Computed values

Zn4B6O13 (I-43m); LDA; computed maximum bandgap in the neighbourhood of the Fermi energy: 3.602 eV; computed E_LUMO − E_HOMO: 3.602 eV [expt.: band gap = 5.71 eV (UV cutoff edge in transmission)]
CdHg2Te3 (Pmm2), neutral missing cadmium atom (VCd), 24-atom supercell; r2SCAN-L; computed maximum bandgap in the neighbourhood of the Fermi energy: 0.217 eV; computed E_LUMO − E_HOMO: 0.000 eV